Formula, Space group, Case, Method, Remark, Result, experimental value
ordered Ti0.5Zr0.5S0.5Se1.5, #156, lattice parameters set to TiMoSSe3 values, LDA, -, density of states within about 0.2 eV of the Fermi level 0.443 states/eV per atom, -
Pt5Ag, #65, lattice parameters set to Pt5Cu values, PBEsol, -, lowest optical phonon at the zone centre (negative if imaginary) 116.1 cm⁻¹, -
YCuNiB2C, I-4m2, -, SevenNet-l3i5 (machine-learned potential), -, volume 11.2 Å³ per atom, -
SrMgSe2, #166, -, PET-OMat-S (machine-learned potential), -, volume 25.8 Å³ per atom, -
Ba3P2O2Se6, #164, "biaxially strained by +1.5% in the (0001) plane, cell otherwise fixed", r²SCAN, -, "energy relative to the unstrained cell 2.195 meV/atom; mean in-plane stress, positive in tension 0.802 GPa", -
NbIr3, Pm-3m, +1% uniaxial strain along [111], OFR2, -, volume 14.8 Å³ per atom, unstrained NbIr3 (Pm-3m): volume 14.72 Å³/atom (diffraction)
ordered ZnGaSnSb2.5As0.5, #5, -, PET-OMat-S (machine-learned potential), without LO-TO splitting, top optical phonon 204 cm⁻¹, -
LaSr4, R-3m, -, PBEsol, -, elastic constant C33 39.07 GPa; elastic constant C44 8.31 GPa; Poisson's ratio (Hill average) 0.243; longitudinal speed of sound in a polycrystal 2.869 km/s; transverse speed of sound in a polycrystal 1.671 km/s; elastic Debye temperature 153.3 K, -
CaZnPH, #166, -, r²SCAN, -, energy of formation -0.83 eV per atom, -
NaSnBr3, #36, (010) plane strained biaxially by +1%, rVV10, without LO-TO splitting, top optical phonon 177 cm⁻¹, -
CsAcTeSe, #160, uniaxially strained by +1% along [11-20], r²SCAN, -, lattice constant a 4.737 Å; lattice constant c 26.37 Å; density 5.471 g/cm³; mean distance to the nearest neighbour 3.349 Å; shortest distance from Te to its first shell of neighbours 3.345 Å; longest distance from Te to its first shell of neighbours 3.352 Å, -
GaAl2As3, #71, -, r²SCAN, -, lattice constant a 3.749 Å; lattice constant b 5.267 Å; lattice constant c 11.25 Å; density 5.208 g/cm³; mean distance to the nearest neighbour 2.624 Å, -
Heusler Co2MnGa, -, uniaxially strained by +1.6% along [110], r²SCAN, -, net moment 1.10 μB per atom, "unstrained Co2MnGa (L21, Fm-3m): saturation moment per atom 1.01 μB (spontaneous magnetisation at 4.2 or 5 K)"
In3Al3As2Sb4, #156, -, PBEsol, -, elastic constant C44 22.72 GPa; Poisson's ratio (Hill average) 0.288; Vickers hardness (empirical estimate) 3.830 GPa; longitudinal speed of sound in a polycrystal 4.146 km/s; transverse speed of sound in a polycrystal 2.262 km/s; elastic Debye temperature 242.7 K, -
Cu2ZnSiS3Te, #8, -, HSE06, -, volume 20.2 Å³ per atom, -
AlB4N5, #119, (001) plane strained biaxially by -1.5%, PBEsol, without LO-TO splitting, top optical phonon 1215 cm⁻¹, -
MnIrCoGe, #216, -, WC, -, calculated band gap 0.00 eV, -
AgAlS2, #115, -, ωB97X, -, calculated smallest direct gap 7.562 eV, "AgAlS2 (chalcopyrite, I-42d): band gap 3.13 eV"
Al4P3As, P3m1, -, HLE17, -, hole mass (harmonic mean over directions) 0.434 m_e, -
BeZnS2, #31, -, r²SCAN, -, calculated band gap 3.30 eV, -
ordered Ba0.5Ca0.5As, #187, uniaxially strained by -1% along [1-100], PBEsol, -, calculated band gap 0.00 eV, -
Zn5NiO6, C2/m, -, HSE06, -, mean electron mass 0.24 electron masses, -
Ca2HfVSb4, #10, lattice parameters set to Ca2HfZrSb4 values, r²SCAN, -, mean distance to the nearest neighbour 2.954 Å; mean distance from the V site to its 6 nearest neighbours 2.859 Å, -
ordered Ga0.5Al0.5BAs2, #8, -, PET-MAD-S 1.6 (machine-learned potential), -, shear modulus (Hill average) 69.27 GPa; Young's modulus (Hill average) 166.5 GPa; Poisson's ratio (Hill average) 0.202; Vickers hardness (empirical estimate) 10.46 GPa; longitudinal speed of sound in a polycrystal 6.181 km/s; transverse speed of sound in a polycrystal 3.779 km/s, -